LDA gives WSnS2Se2 (space group P-3m1, no. 164) a near-Fermi-level density of states (DOS, window half-width ≈ 0.2 eV) of 0.251 states/eV per atom. BEEF-vdW predicts that TiPd5Si4 (space group P4/mmm, no. 123) (on the lattice of TiRu5Si4) has a near-Fermi-level density of states (DOS, window half-width ≈ 0.2 eV) of 0.539 states/eV per atom, a spin polarization near the Fermi level of 3.33 % and a highest spin magnetic moment among all atomic sites of 0.488 μ_B. LDA gives LaV2Si2C (space group P4/mmm, no. 123) a near-Fermi-level density of states (DOS, window half-width ≈ 0.2 eV) of 0.588 states/eV per atom. LDA gives HfPt2Se5Te (space group P3m1) (-2.4% biaxial strain in the (0001) plane, other dimensions held) a near-Fermi-level density of states (DOS, window half-width ≈ 0.2 eV) of 0.147 states/eV per atom. PBEsol gives CaScGa (space group P6_3/mmc, no. 194) a near-Fermi-level density of states (DOS, window half-width ≈ 0.2 eV) of 0.267 states/eV per atom. r²SCAN-L gives CuAl (space group P6/mmm, no. 191) a near-Fermi-level density of states (DOS, window half-width ≈ 0.2 eV) of 0.285 states/eV per atom. PBEsol predicts that A15 Nb3Si (space group Pm-3n, no. 223) (+3% biaxial strain in the (001) plane, other dimensions held) has a near-Fermi-level density of states (DOS, window half-width ≈ 0.2 eV) of 1.369 states/eV per atom, a ΔE vs. the undeformed cell of 38.16 meV atom⁻¹ and an average in-plane normal stress (+ tensile, − compressive) of 11.61 GPa. PBEsol predicts that BaTcN3 (space group Cmcm, no. 63) (remark: doubtful: the average over energy may be far from the value at the Fermi level itself, and can even change the other way) has a near-Fermi-level density of states (DOS, window half-width ≈ 0.2 eV) of 0.345 states/eV per atom. HSEsol predicts that Ti2PtPdGa2 (space group P-6m2) (at 12 GPa) has a near-Fermi-level density of states (DOS, window half-width ≈ 0.2 eV) of 0.379 states/eV per atom. HSE03 predicts that Pd2In3 (space group P-3m1) (-1.6% biaxial strain in the (0001) plane) has a near-Fermi-level density of states (DOS, window half-width ≈ 0.2 eV) of 0.249 states/eV per atom. OFR2 gives MAX-phase Ta2GaC a near-Fermi-level density of states (DOS, window half-width ≈ 0.2 eV) of 0.380 states/eV per atom. r²SCAN+rVV10 predicts that Mg2AuCu (space group P4/mmm, no. 123) has a near-Fermi-level density of states (DOS, window half-width ≈ 0.2 eV) of 0.272 states/eV per atom and a mean Fermi velocity ⟨vF⟩ of 11.79 10⁵ m/s. PBEsol gives LaYCu2 (space group Amm2, no. 38) (on the lattice of LaYPd2) a near-Fermi-level density of states (DOS, window half-width ≈ 0.2 eV) of 0.923 states/eV per atom, a mean Fermi velocity ⟨vF⟩ of 2.550 10⁵ m/s, a polarization-averaged intraband plasma energy of 3.135 eV and a direction-averaged ρλ of 17.43 10⁻¹⁶ Ω m². PBEsol+U predicts that CaLaPd2Sb2 (space group P-3m1, no. 164) has a near-Fermi-level density of states (DOS, window half-width ≈ 0.2 eV) of 0.528 states/eV per atom. HISS predicts that TaNi6Sn (space group P4/mmm) (+2% biaxial strain in the (110) plane) has a near-Fermi-level density of states (DOS, window half-width ≈ 0.2 eV) of 0.414 states/eV per atom, a ΔE vs. the undeformed cell of 11.78 meV atom⁻¹ and an average in-plane normal stress (+ tensile, − compressive) of 7.458 GPa. HSE06 gives hcp Co (+2% uniaxial strain along [1-100]) (remark: doubtful: it relaxed to a cell whose proportions differ from the given one's by over 8%) a near-Fermi-level density of states (DOS, window half-width ≈ 0.2 eV) of 0.445 states/eV per atom, a spin polarization near the Fermi level of -52.05 %, a highest spin magnetic moment among all atomic sites of 2.224 μ_B, a ΔE vs. the undeformed cell of -19.27 meV atom⁻¹ and a tension-positive uniaxial stress of -0.928 GPa. In experiments on unstrained Co (P63/mmc), the ordered moment is 1.71 μB (powder, for Co). AM05 predicts that NbWAl (space group I4mm, no. 107) has a near-Fermi-level density of states (DOS, window half-width ≈ 0.2 eV) of 0.504 states/eV per atom and a mean Fermi velocity ⟨vF⟩ of 3.890 10⁵ m/s. LDA gives Ta2N (space group P6_3/mmc, no. 194) a near-Fermi-level density of states (DOS, window half-width ≈ 0.2 eV) of 0.483 states/eV per atom. MS-B86bl predicts that La5Ag (space group P4/mmm, no. 123) (+1% biaxial strain in the (110) plane) has a near-Fermi-level density of states (DOS, window half-width ≈ 0.2 eV) of 1.508 states/eV per atom, a ΔE vs. the undeformed cell of 0.632 meV atom⁻¹ and an average in-plane normal stress (+ tensile, − compressive) of 0.336 GPa. WC gives Ti4PdHg (space group P4/mmm, no. 123) a near-Fermi-level density of states (DOS, window half-width ≈ 0.2 eV) of 0.813 states/eV per atom. r2SCAN gives RhNiP (space group F-43m) (on the lattice of CuNiP) a near-Fermi-level density of states (DOS, window half-width ≈ 0.2 eV) of 0.489 states/eV per atom, a mean Fermi velocity ⟨vF⟩ of 4.774 10⁵ m/s and a highest spin magnetic moment among all atomic sites of 0.000 μ_B. MS-B86bl gives SrCaCuGa (space group R3m, no. 160) a near-Fermi-level density of states (DOS, window half-width ≈ 0.2 eV) of 0.771 states/eV per atom and a mean Fermi velocity ⟨vF⟩ of 3.923 10⁵ m/s. PBEsol predicts that ScZrNi4Ga2 (space group P-6m2, no. 187) (on the lattice of LaZrNi4Ga2) has a near-Fermi-level density of states (DOS, window half-width ≈ 0.2 eV) of 0.707 states/eV per atom. AM05 predicts that Ce3GaN (space group Pm-3m) has a near-Fermi-level density of states (DOS, window half-width ≈ 0.2 eV) of 2.152 states/eV per atom, a spin polarization near the Fermi level of 32.22 %, a G_VRH of 50.29 GPa, a VRH-averaged elastic modulus E of 125.2 GPa, an elastic constant C11 of 176.8 GPa and an elastic constant C12 of 33.95 GPa. r2SCAN predicts that TiNbCAs (space group P6_3mc, no. 186) has a near-Fermi-level density of states (DOS, window half-width ≈ 0.2 eV) of 0.225 states/eV per atom. HSE06 predicts that Y2Ni2In (space group Immm, no. 71) has a near-Fermi-level density of states (DOS, window half-width ≈ 0.2 eV) of 0.497 states/eV per atom. PBEsol gives YbHgSn (space group P6_3mc, no. 186) (remark: doubtful: two programs disagree under PBEsol) a near-Fermi-level density of states (DOS, window half-width ≈ 0.2 eV) of 1.109 states/eV per atom. HLE17 predicts that Ru2Co2PtNi (space group P4/mmm, no. 123) (remark: doubtful) has a near-Fermi-level density of states (DOS, window half-width ≈ 0.2 eV) of 0.940 states/eV per atom, a spin polarization near the Fermi level of 3.46 % and a highest spin magnetic moment among all atomic sites of 1.919 μ_B. rev-vdW-DF2 predicts that Hf2TaN3 (space group Immm, no. 71) has a near-Fermi-level density of states (DOS, window half-width ≈ 0.2 eV) of 0.304 states/eV per atom. HSE06 gives MoSiSb (space group P4/nmm, no. 129) a near-Fermi-level density of states (DOS, window half-width ≈ 0.2 eV) of 0.490 states/eV per atom. optB88-vdW gives PtGeSi (space group Imm2, no. 44) a near-Fermi-level density of states (DOS, window half-width ≈ 0.2 eV) of 0.512 states/eV per atom and a mean Fermi velocity ⟨vF⟩ of 7.201 10⁵ m/s. HSE12s predicts that CaTlN (space group P4/nmm, no. 129) has a near-Fermi-level density of states (DOS, window half-width ≈ 0.2 eV) of 0.105 states/eV per atom.